DFT results

According to vdW-DF-cx, zircon-type lanthanum orthovanadate has a calculated Eg of 3.0 eV. When LaVO4 (monoclinic monazite, P21/c) is measured, the band gap is 3.5 eV (powder). At the rev-vdW-DF2 level, ordered In0.125Ga0.875Se0.625S0.375 (P3m1, No. 156) (-3% biaxial strain in the (0001) plane) shows a calculated minimum direct band gap of 1.403 eV. At the LDA level, TiV3Te8 (R-3m, No. 166) (spins up-up-down) shows a highest spin magnetic moment among all atomic sites of 0.297 μB, an energy relative to the ferromagnetically initialized solution of 0.000 meV per V atom, a near-Fermi-level density of states (DOS, window half-width ≈ 0.4 eV) of 0.840 states/eV per atom and a spin polarization near EF of 15.91 %. According to vdW-DF-C09, LaNa3Te3 (R-3, No. 148) has a calculated Eg of 2.1 eV. At the PET-OMat-S (machine-learned potential) level, Mn4CuC2As (P-6m2, No. 187) (on the lattice of Mn4AuC2As) shows an incompressibility of 124 GPa. According to r2SCAN+D3(BJ), carbon disulphide (Cmce, No. 64) (-1.6% biaxial strain in the (001) plane) has an average volume per atom of 25 Å³ per atom. At the HSE06 level, Li2HgSnSSe3 (Cm) (remark: doubtful: it includes the strain energy of another functional's geometry) shows a formation energy of -0.8 eV per atom. According to PET-MAD-S 1.6 (machine-learned potential), WPd (P4/nmm, No. 129) has an elastic constant C44 of 80.35 GPa and a Poisson's ratio (Voigt–Reuss–Hill average) of 0.365.